First-principles data

Task: estimate the r2SCAN result for KAuCdS$_2$ in P2/c.
Answer: electron effective mass 0.42 m0

Q: What does DD-RSH-CAM give for Ba$_2$Ag$_5$BiS$_6$ in C2/m?
A: The calculated band gap E$_g$ is 2.35 eV.

Task: estimate the PBEsol result for Sr$_2$IrBiO$_6$ in P$\bar{1}$ (on the lattice of Ba2IrBiO6).
Answer: net spin moment 0.16 μB/atom

Task: estimate the mBEEF result for TaNi$_2$ in Fd$\bar{3}$m.
Answer: atomic volume 12.3 Å^3/atom
As measured, TaNi2 (I4/mmm) has a volume of 13.11 Å³/atom (diffraction).

Q: What does r2SCAN give for Sc$_2$InSb in R$\bar{3}$m?
A: The formation enthalpy is -0.66 eV/atom.

Q: What does r2SCAN give for Nb$_2$PtSi$_2$ in Immm (on the lattice of Nb2NiSi2)?
A: The near-Fermi-level density of states (DOS, window half-width ≈ 0.2 eV) is 0.300 states/eV per atom, the direction-averaged Drude plasma frequency is 3.832 eV and the direction-averaged ρλ is 18.63 10⁻¹⁶ Ω m².

Task: estimate the AM05 result for BaCa$_4$Cd in P4/mmm (-3% biaxial strain in the (001) plane).
Answer: near-Fermi-level density of states (DOS, window half-width ≈ 0.2 eV) 1.237 states/eV per atom and mean in-plane stress (negative in compression) -0.459 GPa

Q: What does LDA give for AlInN$_2$ in P$\bar{4}$m2?
A: The mixing energy relative to AlN and InN in the F$\bar{4}$3m structure is 52.62 meV/atom.

Q: What does PBEsol give for La$_3$Au$_3$SbP$_2$H$_3$ in R3?
A: The atomic volume is 18.1 Å^3/atom.

Task: estimate the r2SCAN+D3(BJ) result for ZrMoN2 in Pmmn.
Answer: near-Fermi-level density of states (DOS, window half-width ≈ 0.2 eV) 0.510 states/eV per atom

Q: What does r2SCAN+rVV10 give for MgOCl in C2/m (remark: doubtful)?
A: The electron effective mass is 0.77 m0.

Task: estimate the PBEsol result for Ti2CSi in P63/mmc (remark: doubtful).
Answer: near-Fermi-level density of states (DOS, window half-width ≈ 0.2 eV) 0.370 states/eV per atom

Task: estimate the r2SCAN result for CaGaP in P4/nmm.
Answer: lowest Γ-point phonon frequency excluding acoustic modes (imaginary reported as negative) -46.39 1/cm

Task: estimate the HSE06 result for LuTiSn in P4/nmm.
Answer: lowest Γ-point phonon frequency excluding acoustic modes (imaginary reported as negative) 70.53 1/cm

Q: What does PBEsol give for Hf$_2$N$_2$S in P6$_3$/mmc?
A: The static dielectric constant ε$_0$ is 20.1.

Task: estimate the PBEsol result for LaPdMnGe2 in I-4m2 (at 5 GPa).
Answer: lattice constant a 4.177 angstrom, cell parameter along the c axis 10.27 angstrom, volumetric mass density 8.261 g/cm^3, mean nearest-neighbour distance 2.619 angstrom, shortest La–neighbor distance in the first coordination shell 3.204 angstrom and maximum distance from La to its first-shell neighbors 3.309 angstrom